Calculated properties

SevenNet-0 (machine-learned potential) run on anti-CdI2-type silver subfluoride finished: atomic volume = 16 Å³/atom [experiment: volume 14.56 Å³/atom (diffraction)]
Stillinger-Weber (force field) run on rhombohedral CdHgSeTe [R3m] finished: atomic volume = 31 Å³/atom
DFT-PBE run on monoclinic GaAlSbAs [Pc], 2 + 2 superlattice finished: atomic volume = 27 Å³/atom
DFT-PBEsol run on Pb3CdSe4 [C2/m] finished: atomic volume = 27 Å³/atom
PET-OMAD-S (machine-learned potential) run on tetragonal InSn [P4/nmm], 2 + 2 superlattice (remark: doubtful: it relaxed to a cell whose proportions differ from the given one's by over 8%) finished: atomic volume = 26 Å³/atom
EAM (force field) run on hexagonal PdPtAu2 [P-6m2], 2 + 2 superlattice finished: atomic volume = 16 Å³/atom
SevenNet-0 (machine-learned potential) run on LaCuSn [P63/mmc] finished: atomic volume = 25 Å³/atom
SevenNet-l3i5+D3(BJ) (machine-learned potential) run on monoclinic RbAgY2F8 [P2/m], 1 + 1 superlattice finished: atomic volume = 16 Å³/atom
DFT-r2SCAN run on hexagonal LaBr3 [P63/m] finished: atomic volume = 32 Å³/atom [experiment: volume 30.98 Å³/atom (diffraction)]
DFT-r2SCAN run on rhombohedral IrPt [R-3m], 1 + 1 superlattice finished: atomic volume = 15 Å³/atom
DFT (LDA) run on orthorhombic ordered Hf0.5Ti0.5Ge [Amm2] finished: atomic volume = 17 Å³/atom
PET-MAD-S 1.6 (machine-learned potential) run on trigonal ordered Mo0.5W0.5B2 [P-3m1], 4 + 4 superlattice finished: atomic volume = 9 Å³/atom
DFT-PBE run on 4H-gold [P63/mmc] finished: atomic volume = 18 Å³/atom [experiment: Au (Fm-3m): volume 16.88 Å³/atom (293 K, diffraction)]
DFT-PBE run on vacancy-ordered double perovskite Cs2SnCl6 [Fm-3m] finished: atomic volume = 34 Å³/atom [experiment: volume 30.78 Å³/atom (diffraction)]
DFT-r2SCAN run on rhombohedral Cs2Pb2Br3Cl3 [R-3m], 1 + 1 superlattice finished: atomic volume = 39 Å³/atom
DFT-PBE run on monoclinic ordered Mo0.5W0.5O3 [P21/m], 2 + 2 superlattice finished: atomic volume = 14 Å³/atom